HSE06 hybrid DFT predicts that LaZnSi (I-4m2) (remark: doubtful: it includes the strain energy of another functional's geometry) has a formation energy of -0.7 eV/atom.
HSE06 hybrid DFT gives Cu2GeS3 (#157) a computed energy gap of 0.0 eV. Measurements on Cu2GeS3 (Cc) find a band gap of 1.59 eV (exciton photoluminescence).
r²SCAN+rVV10 gives Pb4ZnS5 (I-4m2) a formation energy of -0.5 eV/atom.
HSE06 hybrid DFT predicts that CdBe3Te4 (#25) has a computed lowest direct bandgap of 2.425 eV, a harmonic average of the effective mass of holes over crystal directions of 0.350 mₑ, a modulus of rigidity (Hill average) of 32.04 GPa, a VRH Young's modulus of 80.24 GPa, a Poisson's ratio (Hill) of 0.252 and a longitudinal wave speed cL in a polycrystal of 4.246 km/s.
rVV10 predicts that InSbS3 (#12) (-1% equibiaxial strain in (100)) has a volume per atom of 25 Å³ per atom.
evGW@r²SCAN predicts that NaLiAl2O4 (#166) (superlattice with a 1 + 1 repeat) has a computed energy gap of 9.4 eV.
DFT (PBEsol) predicts that Ag2CaSrCl6 (#146) has a volume per atom of 26 Å³ per atom.
MACE-MPA-0 (machine-learned potential) gives Ir2Ni (#164) (uniaxial strain ∥ [11-20]: -2%) (remark: without LO-TO splitting) a highest optical phonon frequency at Γ of 225 1/cm.
PET-OMat-S (machine-learned potential) gives AgRh4Ti5 (#123) an incompressibility of 156 GPa.
r2SCAN meta-GGA gives In3Al2P5 (#160) (remark: doubtful: two programs disagree under PBEsol) a κL along the c axis at room temperature of 16.53 W m⁻¹ K⁻¹.
DFT-LDA gives SrAlGaS4 (#23) a formation energy of -1.4 eV/atom.
PET-OMat-S (machine-learned potential) predicts that RuIrNiAl3 (#156) has a modulus of rigidity (Hill average) of 89.39 GPa, a VRH Young's modulus of 232.3 GPa, a stiffness matrix element C11 of 330.7 GPa, a stiffness matrix element C12 of 132.4 GPa, a stiffness matrix element C13 of 113.9 GPa and a stiffness matrix element C33 of 354.3 GPa.
PET-OMat-S (machine-learned potential) gives Cd2HgMgSSe3 (Pm) an incompressibility of 46 GPa.
HSE06 hybrid DFT gives Au4Ag3 (#139) a formation energy of 0.0 eV/atom.
r2SCAN meta-GGA gives Fe4Zn3GaAl4 (#44) a volume per atom of 12 Å³ per atom.
DFT (PBEsol) predicts that Cd2Sb2O7 (#12) has an incompressibility of 82 GPa.
SevenNet-l3i5 (machine-learned potential) gives Sr3AlO (#221) a volume per atom of 28 Å³ per atom.
r2SCAN meta-GGA gives CsAgSiC (#40) a mean electronic dielectric constant ε∞ of 4.475 and a long-wavelength index of refraction (isotropic average) of 2.115.
MS1 gives HfTaGaC (#164) an average DOS within approximately ±0.2 eV of the Fermi level of 0.278 states/eV per atom.
r2SCAN meta-GGA gives Na2TiCrS4 (#10) an average DOS within approximately ±0.2 eV of the Fermi level of 0.309 states/eV per atom, an electron spin polarization in an energy window around EF of 99.82 % and a largest atomic spin magnetic moment of 3.033 μ_B.
SCAN gives Rb2PtP2 (#63) a computed energy gap of 0.9 eV.
AM05 predicts that Ag2AsOF5 (Imm2) has a formation energy of -1.3 eV/atom.
r2SCAN meta-GGA gives Al4NP3 (Amm2) (+0.75% biaxial strain in the (001) plane) (remark: doubtful: the gap is so narrow that the bands may be crossed or inverted) a computed lowest direct bandgap of 0.099 eV.
DFT (PBEsol) predicts that HfZrTiN2 (R3m) has a stiffness matrix element C33 of 391.9 GPa, a stiffness matrix element C44 of 99.50 GPa, a direction-averaged ωp of 2.893 eV, a Drude ħω_p (ab-plane component) of 2.514 eV, a Drude plasma frequency for light polarized along c of 3.530 eV and a ⟨ρλ⟩ (orientational average) of 20.42 10⁻¹⁶ Ω m².
PBEsol+D3 predicts that BaSrS2O8 (#148) (at p = 10 GPa) has a computed energy gap of 6.6 eV.
r2SCAN meta-GGA predicts that Ru4TiO8 (#12) has a density of 6.426 g/cc, an average nearest-neighbour interatomic distance of 1.943 Å, a unit-cell parameter a of 12.74 Å, a lattice parameter b of 2.808 Å, a cell parameter along the c axis of 10.46 Å and a β (conventional cell) of 126.8 deg.
r2SCAN meta-GGA gives CrAg3S4 (P-43m) a formation energy of -0.3 eV/atom.
r2SCAN meta-GGA gives Tl4SbBi3 (#215) (keeping the In4SbBi3 lattice) (remark: without LO-TO splitting) a highest optical phonon frequency at Γ of 144 1/cm.
B1WC gives Sr2TaNbO7 (#8) (-4.5% equibiaxial strain in (001)) a computed energy gap of 5.7 eV.
PET-OMAD-S (machine-learned potential) gives Mg3CdHgSeTe4 (Cm) an incompressibility of 38 GPa.
DFT (PBEsol) predicts that Pd2Au (#15) has an electron-phonon coupling constant λ of 0.348 and a mean free path of electrons at room temperature of 8.666 nm.
DFT (PBEsol) gives Cs3Au2Br (#71) a transverse wave speed cT in a polycrystalline solid of 0.960 km/s and a Debye temperature derived from elastic moduli of 89.31 K.